compound	space group	system	functional	remark	result	experimental value
tetragonal Ca₂AuGaO₄	P4/mmm	-	WC	doubtful: it includes the strain energy of another functional's geometry	energy of formation -1.71 eV per atom	-
NbSi2C3	Imm2	-	PBE	-	volume 11.7 Å³ per atom	-
CaHfPt10	P6/mmm	-	PET-OMat-S (machine-learned potential)	-	elastic constant C44 62.66 GPa	-
TaWO4	P-421m	+1.5% uniaxial strain along [100]	PBEsol	-	volume 11.4 Å³ per atom	-
orthorhombic VOCl	Pmmn	biaxial ε∥ = +1.5%, (001) plane	r2SCAN+rVV10	-	volume 16.6 Å³ per atom	unstrained VOCl (Pmmn): volume = 16.44 Å³/atom (diffraction)
tetragonal B₂Te₅	I4/m	-	rev-vdW-DF2	-	energy of formation 0.24 eV per atom	-
tetragonal ordered BaHf₀.₅Zr₀.₅O₃	P4/mmm	ε_[100] = +4.5%, uniaxial	r²SCAN	-	calculated smallest direct gap 3.627 eV	-
zinc-blende BeSe	F-43m	-	revPBE+D3(BJ)	-	static permittivity 7.5	-
TiSn	P-3m1	-	PBEsol	-	net moment 0.50 μB per atom	-
R-phase BiFeO₃	-	-	PBE	not the ground state	volume 12.4 Å³ per atom	volume = 12.36 Å³/atom (296 K, diffraction)
hexagonal ZnReN₂	P6₃/mmc	-	PBEsol	-	volume 10.5 Å³ per atom	-
Ni4GeSi3	Pm	+2.4% biaxial strain in the (001) plane, other dimensions held	PBEsol	-	mean distance to the nearest neighbour 2.309 Å; shortest distance from Ni to its first shell of neighbours 2.286 Å; longest distance from Ni to its first shell of neighbours 2.833 Å	-
trigonal Co₃Al	P3̄m1	ε_[112̄0] = -3%, uniaxial	PBE	-	mean transverse strain 0.792 %	-
CaAl2Si2-type BaCd2As2	P-3m1	-	PBEsol	without LO-TO splitting	top optical phonon 165 cm⁻¹	-
cubic PtSe₂	Pa3̄	-	PBEsol	-	density 10.09 g/cm³; mean distance to the nearest neighbour 2.537 Å; lattice constant a 6.149 Å; mean distance from the Pt site to its 6 nearest neighbours 2.537 Å	PtSe2 (P-3m1): density = 9.53 g/cm³
SiC3	Pmm2	at 8 GPa	PBE+D3(BJ)	doubtful	lattice constant b 5.685 Å	-